Benchmark for zinc-blende GaP (F-43m)

Highest zone-center phonon (calculated without LO-TO splitting)
- calculated, PET-OMat-S (machine-learned potential): 345.5 cm⁻¹
- calculated, LDA: 365.1 cm⁻¹
- calculated, rev-vdW-DF2: 349 cm⁻¹
- calculated, BEEF-vdW: 342 cm⁻¹
- calculated, HSE06: 362 cm⁻¹
- calculated, r2SCAN: 361.8 cm⁻¹
- calculated, PBEsol: 356.9 cm⁻¹
- calculated, r2SCAN-L: 354 cm⁻¹
- calculated, r2SCANh: 364 cm⁻¹
- calculated, PBE: 344.9 cm⁻¹
- calculated, PBE+D3: 352.1 cm⁻¹
- calculated, GFN1-xTB (tight binding): 300.2 cm⁻¹
- calculated, vdW-DF2: 320 cm⁻¹
- calculated, PBE+D3(BJ): 359.7 cm⁻¹
- experiment: 365 cm⁻¹ (zincblende, quoted experimental phonon frequency)

Poisson's ratio
- calculated, PET-OMat-S (machine-learned potential): 0.229
- calculated, r2SCANh: 0.229
- calculated, r2SCAN+D3: 0.234
- calculated, PBE: 0.227
- calculated, PBE0: 0.231
- calculated, r2SCAN: 0.236
- calculated, r2SCAN+D3(BJ): 0.232
- calculated, HSE06+D3: 0.242
- calculated, BEEF-vdW: 0.22
- calculated, MS2: 0.229
- calculated, optB88-vdW: 0.227
- calculated, PBE+D3(BJ): 0.255
- calculated, PBEsol: 0.241
- calculated, HSE06: 0.23
- experiment: 0.31 (single crystal)
- experiment: 0.305 (298 K)
- experiment: 0.244 (isotropic average of measured elastic constants)

Electronic dielectric constant
- calculated, PBE+D3: 10.4
- calculated, revPBE: 10.6
- calculated, r2SCAN: 9.36
- calculated, PBE+D4: 10.33
- calculated, HSE06: 8.92
- calculated, PBE0: 8.77
- calculated, r2SCAN with independent particles and HSE06's gap, on the r2SCAN structure: 8.84
- calculated, PBE: 10.64
- calculated, PBEsol: 10.63
- calculated, r2SCAN0: 8.41
- calculated, B3LYP: 9.19
- calculated, PW91: 10.65
- calculated, revPBE+D3: 10.1
- calculated, LDA: 10.65
- experiment: 9.036 (zincblende)
- experiment: 9.11
- experiment: 9 (cubic)
- experiment: 8.9 (far-infrared ellipsometry)